[PBEsol] gallium niobate [C2/m, #12]: volume = 12.4 Å³/atom [lab value: GaNbO4 (C2): volume 12.59 Å³/atom (diffraction)]
[PET-MAD-S 1.6 (machine-learned potential)] TiAlPt10P2 [I4/mmm]: volume = 15.1 Å³/atom
[SevenNet-l3i5 (machine-learned potential)] Co7Al [Fm-3m, #225]: volume = 11.0 Å³/atom
[r2SCAN] LiAg2TaSe4 [I-4, #82], -4.5% uniaxial strain along [100]: volume = 25.8 Å³/atom
[rVV10] C7H6N2 [P21, #4], at 2 GPa: volume = 8.4 Å³/atom [lab value: C7H6N2 (P21) at ambient pressure: volume 9.55 Å³/atom (110 K, diffraction)]
[r2SCAN] Ca2LaYCu2Se6 [Pm, #6]: volume = 25.1 Å³/atom
[PET-OMat-S+D3(BJ) (machine-learned potential)] C8H8BrNO2 [P21]: volume = 10.4 Å³/atom [lab value: volume 10.97 Å³/atom (296 K, diffraction)]
[optPBE-vdW] WCrNi [Imma, #74], -2% biaxial strain in the (010) plane: volume = 12.5 Å³/atom
[PBEsol] La2AgSi2 [C2/m, #12]: volume = 23.4 Å³/atom
[rVV10] WMo2S2Se2Te2 [P3m1, #156], -1% biaxial strain in the (0001) plane: volume = 22.2 Å³/atom
[r2SCAN+rVV10] titanium dichloride [Fmm2, #42]: volume = 19.2 Å³/atom
[PBEsol] Ga6O [R-3m]: volume = 20.4 Å³/atom
[SCAN+rVV10] NpAl3 [Pm-3m], +3% uniaxial strain along [110] (remark: not the ground state): volume = 18.9 Å³/atom
[r2SCAN] Ag2Au6GeSb [C2]: volume = 18.4 Å³/atom
[PBEsol] Zr2Rh4CoNi [Cmmm, #65]: volume = 14.1 Å³/atom
[GFN1-xTB (tight binding)] bismuth telluride [C2/m, #12], at 1.5 GPa: volume = 27.1 Å³/atom [lab value: Bi2Te3 (R-3m) at ambient pressure: volume 33.95 Å³/atom (diffraction)]
[GFN1-xTB (tight binding)] Pb4SSeTe2 [Imma], Imma order with 46% unlike pairs: volume = 27.1 Å³/atom
[PBEsol] GdZn2SiGe [I4mm, #107]: volume = 17.7 Å³/atom
[PET-MAD-S 1.6 (machine-learned potential)] Ru2As2TeSe [P-1, #2], at 2 GPa: volume = 18.7 Å³/atom
[HSE06] SrCa2PbTe4 [P2/m, #10]: volume = 34.4 Å³/atom
[PBEsol] AlB2N2Sb [P3m1, #156]: volume = 11.3 Å³/atom
[rev-vdW-DF2] Bi2Sb2Se3Te3 [R3m, #160]: volume = 30.8 Å³/atom
[PBEsol] SnSeS [P2/m]: volume = 24.6 Å³/atom
[SevenNet-0 (machine-learned potential)] NbCo6Ti5 [Cmmm, #65], at 8 GPa: volume = 12.9 Å³/atom
[r2SCAN] LaRuCrSi2 [I-4m2, #119]: volume = 18.0 Å³/atom
[PBEsol] Bi2InO4F [C2/m], +0.8% biaxial strain in the (001) plane: volume = 14.0 Å³/atom
[r2SCAN] NbCo2Al6 [Fmmm]: volume = 14.0 Å³/atom
[AM05] ScNbMnFe [P42/mmc, #131], +3% biaxial strain in the (001) plane: volume = 14.7 Å³/atom
[PBEsol] In2Al5As4P3 [R3m, #160]: volume = 23.2 Å³/atom
[r2SCAN+rVV10] C6H6Cl6FeO9Ru2 [P-1, #2], at 1.5 GPa: volume = 14.3 Å³/atom [lab value: C6H6Cl6FeO9Ru2 (P-1) at ambient pressure: volume 16.04 Å³/atom (120 K, diffraction)]
[r2SCAN] Li2RaGeSe4 [I-42m], -1.6% uniaxial strain along [100]: volume = 26.7 Å³/atom
[rev-vdW-DF2] SnSeHBr [R3m, #160]: volume = 19.9 Å³/atom